Within DFT (PBEsol), hexagonal Ca₄Nb₂S₉ (space group P6₃/m) (remark: without LO-TO splitting) is found to have a highest phonon wavenumber at q = 0 (without LO–TO splitting) of 424 cm^-1.

Within DFT (PBEsol), tetragonal Al₂LaY (space group P4/mmm) (remark: without LO-TO splitting) is found to have a highest phonon wavenumber at q = 0 (without LO–TO splitting) of 222 cm^-1.

Within DFT (r2SCAN), hexagonal PbTe (space group P6₃/mmc) (remark: without LO-TO splitting) is found to have a highest phonon wavenumber at q = 0 (without LO–TO splitting) of 108 cm^-1. As measured, PbTe (rock salt, Fm-3m) has a highest zone-centre phonon of 18 cm⁻¹ (5 K, optical spectroscopy).

Within r2SCAN+D3(BJ), monoclinic Ga₂In₂S₃Se (space group Cm) (+1% (100) biaxial strain) (remark: without LO-TO splitting) is found to have a highest phonon wavenumber at q = 0 (without LO–TO splitting) of 334 cm^-1.